DFT results

r2SCAN meta-GGA run on Si2GeSn [Pmm2], (001) in-plane biaxial strain of +3% finished: strain energy E_s = 17.00 meV atom⁻¹, mean biaxial stress (tension positive) = 3.603 GPa
DFT (PBE) run on barium dititanate [C2/m], (001) in-plane biaxial strain of +3% finished: hole eff. mass (directional harmonic avg.) = 2.727 m_e, strain energy E_s = 15.01 meV atom⁻¹, mean biaxial stress (tension positive) = 6.143 GPa
DFT (PBE) run on ZrHf2Nb [Pmm2] finished: mass density = 10.44 g/cm³, mean nearest-neighbor separation = 2.996 Å, cell parameter a = 3.051 Å, lattice parameter b = 5.059 Å, lattice parameter c = 5.578 Å, average Zr-site bond length (12 nearest neighbors) = 3.134 Å
DFT (PBEsol) run on molybdenum monoarsenide [I41md], (001) in-plane biaxial strain of +1% finished: volume = 16 Å3/atom
DFT (PBE) run on CaPbSn2O6 [P4/mmm], at the lattice parameters of CaPbTi2O6 finished: calculated E_g^dir = 3.761 eV
DFT (PBEsol) run on FeCo7 [Cmm2] finished: density of electronic states g(E) within roughly 0.2 eV on either side of the Fermi level = 0.875 states/eV per atom, near-E_F spin polarization = -62.27 %, max. atomic spin moment m_s = 2.524 Bohr magnetons
DFT (PBE) run on YIn2Ga9N12 [P1], (010) in-plane biaxial strain of -1.5% finished: calculated bandgap = 1.2 eV
r2SCAN meta-GGA run on RuCu2Al6 [P-3m1] finished: density of electronic states g(E) within roughly 0.2 eV on either side of the Fermi level = 0.363 states/eV per atom
DFT (PBE) run on bismuth scandate [R3c] finished: volume = 14 Å3/atom [experiment: BiScO3 (C2): volume 13.73 Å³/atom (diffraction)]
PBE+D3(BJ) run on Al4Te2SeS [P3m1], at 2 gigapascals (remark: doubtful) finished: one-third of the trace of the high-frequency dielectric tensor = 8.341
r2SCAN meta-GGA run on Sr2HfTiO6 [P4/mmm] finished: volume = 13 Å3/atom
DFT (PBE) run on α-trimanganese tetraoxide, -2.25% uniaxial deformation along [001] (remark: not the ground state) finished: volume = 12 Å3/atom [experiment: unstrained Mn3O4 (I41/amd): volume 11.21 Å³/atom (diffraction)]
r2SCAN meta-GGA run on ScHfCu2 [P4/mmm] (remark: without LO-TO splitting) finished: highest phonon wavenumber at q = 0 (without LO–TO splitting) = 220 1/cm
vdW-DF-cx run on MoO3 [Cmcm] finished: calculated bandgap = 0.0 eV [experiment: MoO3 (orthorhombic alpha-MoO3, Pnma): band gap 3.2 eV]
rev-vdW-DF2 run on Ag [Fm-3m] finished: density of electronic states g(E) within roughly 0.2 eV on either side of the Fermi level = 0.268 states/eV per atom, avg. Fermi velocity v_F = 14.18 10⁵ m/s, G_VRH = 30.08 GPa, Young's modulus E in the Hill approximation = 82.01 GPa, elastic stiffness constant C11 = 120.8 GPa, elastic stiffness constant C12 = 89.43 GPa [experiment: shear modulus 29 GPa (polycrystal, cast block, average over directions, torsion), Young's modulus 82.7 GPa (isotropic), C11 122.2 GPa, C12 93.4 GPa (fcc, 298 K)]
AM05 run on low quartz (silicon dioxide), +2% uniaxial deformation along [1-100] finished: calculated E_g^dir = 6.068 eV [experiment: unstrained SiO2 (P42/mnm): optical gap 8.75 eV (single crystal, 290 K, optical absorption threshold)]
DFT (PBE) run on Ti2Mo5CrN8 [P3m1], (0001) in-plane biaxial strain of +1% finished: perpendicular strain ε_⊥ along the (0001) normal = -0.550 %
PET-MAD-S 1.6 (machine-learned potential) run on Cs2TiWCl6 [P-3m1] finished: volume = 27 Å3/atom
DFT-LDA run on WNi [P4/mmm], +1.6% (001) biaxial strain, out-of-plane dimension fixed finished: lowest optical-branch frequency at the BZ center (negative for an imaginary mode) = 171.5 1/cm
r2SCAN meta-GGA run on La2NiSiS6 [P4/mmm] finished: E_f = -1.3 eV/atom
DFT (PBEsol) run on Tl2Ga2SeTe3 [Fmm2] finished: cell parameter a = 6.660 Å, lattice parameter b = 11.61 Å, lattice parameter c = 11.76 Å, mass density = 7.380 g/cm³, mean nearest-neighbor separation = 2.749 Å, minimum first-shell coordination distance d_min of Se = 2.457 Å
SevenNet-l3i5+D3(BJ) (machine-learned potential) run on GeC3O8 [C2] finished: G_VRH = 66.81 GPa, Young's modulus E in the Hill approximation = 159.0 GPa
DFT-LDA run on TaMoS2Se2 [P3m1] finished: electronic DOS g(E_F) = 0.496 states/eV per atom
r2SCAN meta-GGA run on MgZnO2 [P-3m1], -2.4% uniaxial deformation along [11-20] finished: lowest optical-branch frequency at the BZ center (negative for an imaginary mode) = 81.48 1/cm
DFT (PBEsol) run on W3HfS8 [P-6m2] finished: density of electronic states g(E) within roughly 0.4 eV on either side of the Fermi level = 0.100 states/eV per atom
r2SCAN meta-GGA run on LaLuAl2O6 [R32] finished: calculated bandgap = 5.4 eV
DFT (PBE) run on NaLiNb2O6 [R3], at 6 GPa finished: (V − V_0)/V_0 = -5.330 %
DFT (PBEsol) run on La2OSe2 [P21/c] finished: volume = 24 Å3/atom
DFT (PBE) run on CoPdSi2 [P21/m] finished: density of electronic states g(E) within roughly 0.2 eV on either side of the Fermi level = 0.329 states/eV per atom
MACE-MPA-0 (machine-learned potential) run on K2InGaSe4 [I-42m] finished: G_VRH = 8.17 GPa, Young's modulus E in the Hill approximation = 21.34 GPa, elastic stiffness constant C11 = 26.51 GPa, elastic stiffness constant C12 = 11.40 GPa, elastic stiffness constant C13 = 5.43 GPa, elastic stiffness constant C33 = 79.65 GPa
DFT (PBE) run on Hf2W2AlC3 [P-3m1] finished: volume = 13 Å3/atom
DFT (PBEsol) run on Al2NP [Pmn21] (remark: without LO-TO splitting) finished: highest phonon wavenumber at q = 0 (without LO–TO splitting) = 621 1/cm